First-principles data

B₁₀Hf₄O₂RbSc₂ (P3m1, #156) by r2SCAN → magnetization M 0.0 μB/atom
LaAg2GaS4 (I222) by r2SCAN → cell volume per atom 22 A^3/atom
BaHfSi3S9 (P-6c2) by r2SCAN → magnetization M 0.0 μB/atom
Cr₂F₁₂Mg₃ (P4̄2₁m, #113) by r2SCAN → shear modulus μ 42 GPa, elastic modulus (E) 107 GPa
Sc₃Si₄Y₂ (Pnma, #62) by LDA → cell volume per atom 19 A^3/atom
BaPb2F6 (I4/mmm), ion: F, by: vacancy, directions: 1 by a search for hops corrected in HSE06 (with a learned potential, which alone relaxed some or all structures) → activation energy for fluorine migration by the vacancy mechanism along the most favourable path, calculated with HSE06 0.14 eV
AlF₁₉H₂₀Mg₅O₂₁Zn₁₄ (P1, #1) by r2SCAN → ΔEf -2.0 eV per atom
BiTa3O9 (P21/m), interstitial Cu by r²SCAN, against HSE06's band edges → donor ionization energy 0.38 eV, ionisation energy of the defect's deepest level with respect to the closer band edge 2.02 eV, acceptor charge transition level referenced to the VBM 3.87 eV
(001)-oriented Ba₃O₉RaSr surface (I4mm, #107) by HSE06, with the vacuum from r²SCAN → ionization energy of the lowest-energy surface (HSE06) 4.95 eV
OsSc₂Si₂ (Pbam, #55) by r2SCAN → mean E_vac for a set of vacancies 2.66 eV
InAlSiTe4 (I222) by r²SCAN+rVV10 → cell volume per atom 33 A^3/atom
MgO₃Zn₂ (Immm, #71) by the study of doping limits (r²SCAN, against HSE06's band edges) → upper limit of the Fermi level under n-type doping, measured down from the CBM 0.19 eV, p-type doping limit relative to the valence band maximum 0.50 eV
CI₂Pr₂ (P3̄m1, #164) by rev-vdW-DF2 (remark: 4f moments left out) → magnetization M 0.0 μB/atom
LiAu3 (I4/mmm) by r2SCAN → cell volume per atom 16 A^3/atom; vs experiment: LiAu3 (Pm-3m): volume 15.68 Å³/atom (diffraction)
Be2B2PN5 (C2) by r2SCAN → D_calc 3.36 g/cm³, energy above the convex hull of competing phases 108 meV/atom, cohesive energy (E_coh) 5.88 eV per atom
(010)-oriented Ba₂Ca₂Cl₄FH₇Sr₂ surface (Pccm, #49) by r2SCAN → surface energy γ 0.2 J/m2